{"compound": "LiNiZr2F11", "space_group": "C2/m, No. 12", "method": "PBE+U", "total magnetic moment per atom [Bohr magnetons per atom]": 0.13}
{"compound": "Li2SrCrO4", "space_group": "P3121, No. 152", "method": "r2SCAN", "total magnetic moment per atom [Bohr magnetons per atom]": 0.25}
{"compound": "LaCrGe3", "space_group": "P63/mmc, No. 194", "system": "under uniaxial strain of -1.5% in the [11-20] direction", "measured": "unstrained LaCrGe3 (hexagonal, P63/mmc): saturation moment per atom = 0.25 μB", "method": "PBEsol", "total magnetic moment per atom [Bohr magnetons per atom]": 0.27}
{"compound": "LiNbO3-type manganese metastannate", "system": "under biaxial strain of +2% in the (0001) plane, other dimensions fixed", "method": "PBEsol", "total magnetic moment per atom [Bohr magnetons per atom]": 0.00}
{"compound": "Sr2TiMnO6", "space_group": "P4/mmm, No. 123", "method": "PW91", "remark": "not the ground state", "total magnetic moment per atom [Bohr magnetons per atom]": 0.30}
{"compound": "HfVTiO6", "space_group": "P3m1, No. 156", "system": "under 10 GPa", "method": "LDA", "total magnetic moment per atom [Bohr magnetons per atom]": 0.11}
{"compound": "VMnAs", "space_group": "P4/nmm, No. 129", "system": "under biaxial strain of +2.25% in the (100) plane, other dimensions fixed", "method": "PBEsol", "total magnetic moment per atom [Bohr magnetons per atom]": 0.89}
{"compound": "K2Zn2Cr2O7", "space_group": "Pnn2, No. 34", "method": "PBE+U", "total magnetic moment per atom [Bohr magnetons per atom]": 0.31}
{"compound": "TiPTe3", "system": "2D sheet", "method": "r2SCAN", "remark": "doubtful", "total magnetic moment per atom [Bohr magnetons per atom]": 0.22}
{"compound": "Mn3NiP4O16", "space_group": "Pm, No. 6", "method": "r2SCAN", "total magnetic moment per atom [Bohr magnetons per atom]": 0.54}
{"compound": "Pb2CuTeO6", "space_group": "I4/m", "system": "-1% biaxial strain in the (001) plane", "method": "r2SCAN", "total magnetic moment per atom [Bohr magnetons per atom]": 0.10}
{"compound": "GeFe2O4", "space_group": "Fd-3m", "system": "+1.5% biaxial strain in the (111) plane", "method": "PBEsol", "total magnetic moment per atom [Bohr magnetons per atom]": 1.14}
{"compound": "LiV2O4", "space_group": "Fd-3m", "method": "rSCAN", "total magnetic moment per atom [Bohr magnetons per atom]": 0.43}
{"compound": "cubic perovskite SRO", "measured": "SrRuO3 (orthorhombic): saturation moment per atom = 0.28 μB (low temperature)", "method": "LDA", "total magnetic moment per atom [Bohr magnetons per atom]": 0.23}
{"compound": "Zr2CoGe4", "space_group": "Cmcm, No. 63", "method": "PBE", "total magnetic moment per atom [Bohr magnetons per atom]": 0.00}
{"compound": "RhCo", "space_group": "P-6m2, No. 187", "system": "(10-10)-plane biaxial strain: +2.4%", "method": "PBEsol", "total magnetic moment per atom [Bohr magnetons per atom]": 1.23}
{"compound": "V2MoReSeS7", "system": "2D sheet", "method": "r2SCAN", "total magnetic moment per atom [Bohr magnetons per atom]": 0.08}
{"compound": "VRuS4", "space_group": "P21/c", "system": "at 5 GPa", "method": "LDA", "total magnetic moment per atom [Bohr magnetons per atom]": 0.48}
{"compound": "HFeO2", "space_group": "P-1, No. 2", "system": "under 4 GPa", "method": "r²SCANh", "total magnetic moment per atom [Bohr magnetons per atom]": 0.00}
{"compound": "CrN (chromium mononitride)", "space_group": "I4/mmm, No. 139", "system": "(001)-plane biaxial strain: -1.5%", "method": "r2SCAN", "total magnetic moment per atom [Bohr magnetons per atom]": 0.00}
{"compound": "AgCdVO4", "space_group": "Pnma, No. 62", "method": "r2SCAN", "total magnetic moment per atom [Bohr magnetons per atom]": 0.00}
{"compound": "PdCo2RuGe2", "space_group": "P-6m2", "system": "at 5 GPa", "method": "PBEsol", "total magnetic moment per atom [Bohr magnetons per atom]": 0.30}
{"compound": "antiperovskite Fe3RhN", "space_group": "Pm-3m", "system": "+0.5% biaxial strain in the (001) plane", "measured": "unstrained Fe3RhN (Pm-3m): net moment = 1.66 μB/atom (from the saturation magnetisation)", "method": "LDA", "total magnetic moment per atom [Bohr magnetons per atom]": 1.62}
{"compound": "ordered Ba0.5Sr0.5RuO3", "space_group": "Pmma, No. 51", "system": "ordered Pmma structure with 33% unlike-atom pairs", "method": "PBE", "total magnetic moment per atom [Bohr magnetons per atom]": 0.34}